[r²SCAN] thorium uranium arsenide (ThUAs₂) in No. 166 (remark: the magnetic order is undecided): net magnetic moment μ = 0.66 μB per atom
[r²SCAN] cesium sodium copper sulfide (CsNaCu₆S₄) in No. 63: average volume per atom = 18.0 Å^3/atom
[r²SCAN] Nb6O13 in C2/m, no spin: average volume per atom = 13.7 Å^3/atom
[r2SCAN+D4] Bi11Sb in Pm: net magnetic moment μ = 0.00 μB per atom
[r2SCAN+D4] MoTeS in No. 11: computed VBM–CBM gap = 0.00 eV
[r²SCAN] intermetallic TbAu₂Ga₇ in No. 139: ρ_calc = 9.09 g/cc, decomposition energy (negative if stable) = 47 meV atom⁻¹, density of states at the Fermi level = 0.26 per eV per atom
[r²SCAN] LiTl2BiF6 in Fm-3m: net magnetic moment μ = 0.00 μB per atom
[a test of r2SCAN's magnetic order (no splitting calculated)] orthorhombic vanadium(III) orthophosphate in No. 63: average altermagnetic spin splitting (HSE06) = 0.000 eV
[PBEsol+DMFT at 600 K, paramagnetic] Sr2CoO4 in I4/mmm, double counting: following, kelvin: 600: DMFT-calculated electronic gap of the paramagnet = 0.0 eV, max. long-lived local moment mz (DMFT, PM phase) = 1.5 μB, largest unscreened (instantaneous) local moment along one axis within DMFT = 1.90 μB
[r²SCAN] Ni4Rh3Pt in C222: average volume per atom = 12.6 Å^3/atom
[r²SCAN] SrScCl5 in P21/c: formation energy = -2.59 eV atom⁻¹
[G0W0 with the Bethe-Salpeter equation (from r2SCAN)] (H3O)K3(HSO4)4 in P1: computed optical bandgap at the G0W0/BSE level = 8.37 eV, lowest G₀W₀-BSE excitation energy at Q = 0 = 8.38 eV, computed exciton binding energy Eb accounted for in the optical band gap = 1.36 eV
[r²SCAN] VMnGe in Pmmn (remark: the magnetic order is undecided): maximum atomic magnetic moment μ_max = 2.89 μB, Js = 0.40 T, spin polarization ratio at the Fermi energy (absolute value) = 2 %
[GGA-PBE] MgNi2Ga in Fm-3m: formation energy = -0.32 eV atom⁻¹
[r2SCAN+rVV10] silver gold oxide (Ag₃AuO₂) in No. 166: formation energy = 0.16 eV atom⁻¹
[GGA-PBE] Hg₅Cd₂Se₂I₁₀ in No. 38: average volume per atom = 75.3 Å^3/atom
[r2SCAN+rVV10] Rb₂Be₄SiAs₂ in No. 10: average volume per atom = 25.0 Å^3/atom
[r²SCAN] NaRaSF in No. 129: ρ_calc = 5.20 g/cc, decomposition energy (negative if stable) = 40 meV atom⁻¹, cohesive energy = 4.16 eV atom⁻¹
[r²SCAN] Sr2PtH4 in I4/mmm: ρ_calc = 6.05 g/cc, decomposition energy (negative if stable) = 3 meV atom⁻¹, cohesive energy = 3.36 eV atom⁻¹
[r²SCAN] hafnium cobalt silicide (Hf₃Co₄Si₄) in No. 71: ρ_calc = 9.73 g/cc, cohesive energy = 5.89 eV atom⁻¹, density of states at the Fermi level = 0.44 per eV per atom
[r2SCAN+U+rVV10] FeCl2·2H2O in Immm: net magnetic moment μ = 0.00 μB per atom; vs experiment: FeH4(ClO)2 (C2/m): saturation moment per atom 0.4722 μB (in a saturating field, 4 K, static-field magnetization)
[r²SCAN] indium iridium sulfide (InIrS₃) in No. 70, no spin: computed minimum direct band gap = 1.28 eV
[r²SCAN] Mg3WN4 in Cmcm: formation energy = -1.04 eV atom⁻¹
[r2SCAN+rVV10] manganese copper phosphide (MnCuP) in No. 129: average volume per atom = 14.4 Å^3/atom
[r²SCAN] palladium lead telluride (Pd₃Pb₂Te) in No. 63: formation energy = -0.35 eV atom⁻¹
[r2SCAN+rVV10] yttrium zirconium iodide (YZrI₆) in No. 155: computed VBM–CBM gap = 1.06 eV
[r2SCAN+rVV10] Ba₂ScAlTe₄Se in No. 36: formation energy = -1.57 eV atom⁻¹
[r²SCAN] ReTeSe in No. 216: average volume per atom = 22.7 Å^3/atom
[r2SCAN+rVV10] YZn3P3 in R3m: computed VBM–CBM gap = 0.37 eV
[r2SCAN+rVV10] potassium tantalum niobium oxide (KTa₂NbO₈) in No. 63: formation energy = -2.97 eV atom⁻¹
[r²SCAN] NaCo3CrS5 in R-3m: average volume per atom = 18.0 Å^3/atom
[r²SCAN] copper cadmium oxide (Cu₆CdO₈) in No. 225 (remark: the magnetic order is undecided): maximum atomic magnetic moment μ_max = 0.35 μB, Js = 0.08 T, spin polarization ratio at the Fermi energy (absolute value) = 19 %, energy of the lowest non-ferromagnetic order relative to the ferromagnetic state = -6 meV per magnetic atom